Simulation summary

formula	symmetry	case	theory	volume [Å³/atom]	observed
sodium calcium palladium hydride NaCa2Pd3H2	P4/mmm	-	r2SCAN meta-GGA	16	-
strontium thorium oxide SrThO3	Pnma	-	r2SCAN meta-GGA	17	-
beryllium arsenide BeAs	I-4m2	-	r2SCAN meta-GGA	16	-
sodium barium magnesium phosphide Na2BaMgP	P4/nmm	-	r²SCAN+rVV10	33	-
intermetallic Pt2Bi3	P63/mmc	-	r²SCAN+rVV10	25	-
MgO2	Pnnm	-	r²SCAN+rVV10	10	-
HCN	Imm2	-	r²SCAN+rVV10	12	-
intermetallic CaZnGa	P-6m2	-	DFT (PBEsol)	20	-
Cl3 Ge1 Rb1	P21/m	-	HSE06 hybrid DFT	33	volume 30.86 Å³/atom (diffraction)
mercury cadmium bromide HgCd2Br6	C2/m	-	r²SCAN+rVV10	29	-
CsCl-type MgPd	-	-	r2SCAN meta-GGA	16	volume 15.78 Å³/atom (diffraction)
Mg1 O16 Sb2 Ti5	Cmmm	-	r2SCAN meta-GGA	11	-
MgWP2	P63/mmc	-	r2SCAN meta-GGA	16	-
intermetallic NaLi2Sn2	P4/mbm	-	r2SCAN meta-GGA	23	-
sodium magnesium aluminum phosphide NaMg4AlP4	C2/m	spin-restricted	r2SCAN meta-GGA	20	-
As1 Na1 Sn1 Te1	P3m1	-	r2SCAN meta-GGA	31	-